Calculated properties

compound, symmetry, case, theory, result, lab value
ErBi2O4Cl, "P4/mmm, tetragonal", conduction-band electrons, r²SCAN+SOC, Seebeck coefficient at 300 K (doping 1e+18 per cm³) -346 μV/K; Seebeck coefficient at 300 K (doping 1e+19 per cm³) -163 μV/K; Seebeck coefficient at 300 K (doping 1e+20 per cm³) -46 μV/K, -
Ca2Cu2O5, "Pna21, orthorhombic", -, r2SCAN, volume 12.8 Å³ per atom, -
CaHAsO4·2H2O, Cc, -, r²SCAN+rVV10 and r²SCAN, elastic constant (C11) 97.2 GPa; elastic constant (C12) 32.1 GPa; elastic constant (C13) 21.4 GPa; elastic constant (C22) 100 GPa; elastic constant (C23) 48.3 GPa; elastic constant (C33) 74.7 GPa, -
monoclinic AgSCN, -, -, r2SCAN, volume 17.9 Å³ per atom, "volume = 18.00 Å³/atom (293 K, diffraction)"